Calculated properties

Task: estimate the DFT-r2SCAN result for Sr2Co2O5 (space group Ima2).
Answer: shear modulus of a randomly oriented polycrystal 46.0 GPa, orientation-averaged Young's modulus 120 GPa, aggregate Poisson's ratio 0.310, elastic constant C11 150 GPa, elastic constant C12 87.1 GPa and elastic constant C13 70.7 GPa

Task: estimate the DFT-HSE06 result for fluorite EuF₂ (remark: without LO-TO splitting).
Answer: highest optical phonon frequency at Γ 276 cm-1

As measured, AsGa (F-43m) has a volume of 22.59 Å³/atom (diffraction).
Task: estimate the DFT-r2SCAN result for zinc-blende AsGa (space group F4̄3m, no. 216).
Answer: mean atomic volume 22.7 Å^3/atom

In the lab, IrSb3 (Im-3) shows a = 9.253 Å (skutterudite, 298 K).
Task: estimate the DFT-PBEsol result for cubic IrSb₃ (space group Im3̄, no. 204).
Answer: a 9.278 Å